DFT results

Calculations on TiO2 (P6222) (-3% biaxial strain in the (11-20) plane) with GGA-PBEsol yield an E_strained − E_unstrained of 9.712 meV atom⁻¹ and an average in-plane stress (tensile positive) of -2.444 GPa.

Calculations on Ba2 I1 Sb1 (P3m1) with GGA-PBE yield a ΔE_f of -1.4 eV per atom.

Calculations on O6 Pb2 S1 Se1 (Pm) (+1% (010) biaxial strain) with SevenNet-0 (machine-learned potential) yield a V/N of 16 Å³/atom.

Calculations on Li4SrN2 (I41/amd) (-1.5% biaxial strain in the (001) plane, other dimensions held) with GGA-PBEsol yield an average nearest-neighbor distance ⟨d_NN⟩ of 2.037 Å, a smallest first-neighbour distance of lithium of 1.869 Å and a longest Li–X distance (X = first-shell neighbor) of 2.195 Å.

With PET-OMAD-S (machine-learned potential), we obtain for InCoO3 (P4mm) (at 6 GPa) a V/N of 10 Å³/atom.

Experimentally, unstrained BN (P63/mmc) has a volume of 9.04 Å³/atom (diffraction). With optB88-vdW, we obtain for hexagonal BN (+1% (0001) biaxial strain) a V/N of 9 Å³/atom.

Calculations on Hf1 N2 O1 Zr1 (Cm) with MACE-MPA-0 (machine-learned potential) yield a bulk modulus B of 197 GPa.

Calculations on Cs2LiInI6 (P4/mmm) with GGA-PBE (remark: doubtful) yield an electronic density of states near the Fermi level (within about 0.2 eV) of 0.158 states/eV per atom.